| Compound | Space group | Case | measured | Method | Computed smallest direct gap [eV] |
|---|---|---|---|---|---|
| rock-salt YN | Fm-3m | +1.12% shear strain between [001] and [110] | unstrained YN (Fm-3m): smallest direct gap = 1.45 eV (powder, optical absorption edge) | DSH | 1.602 |